DFT results

| Crystal | Space group | Case | observed | Method | Average volume per atom [Å³/atom] |
|---|---|---|---|---|---|
| Ba4CuAgAu2O8 | I4/mmm | at 5 GPa | - | PET-OMat-S (machine-learned potential) | 17 |
| In2Al3P5 | R3m | (10-10) biaxial strain, ε = +1.5% | - | SevenNet-l3i5+D3(BJ) (machine-learned potential) | 23 |
| YZrSbO6 | P-31m | - | - | r2SCAN | 13 |
| CuAgSbO3 | Pc | - | - | PET-OMat-S+D3(BJ) (machine-learned potential) | 13 |
| W2ZrPd4Ge2Si2 | Immm | - | - | PBEsol | 15 |
| MgMoF6 | P-31c | (0001) biaxial strain, ε = -0.8% | - | HSE06 | 13 |
| TaS2 | P4_2/mnm | - | TaS2 (Fmm2): volume = 35.06 Å³/atom (diffraction) | HSE06 | 20 |
| Co2In | P6_3/mmc | - | - | OFR2 | 14 |
| C4Br4S3 | P-1 | - | - | LDA | 20 |
| Ga3Al3N5P | Pmm2 | uniaxial strain ∥ [010]: -1% | - | PET-OMat-S (machine-learned potential) | 12 |
| LaYBi2 | P4/mmm | - | - | LDA | 32 |
| Nb2VN3 | Cm | uniaxial strain ∥ [100]: +2.4% | - | r2SCAN | 10 |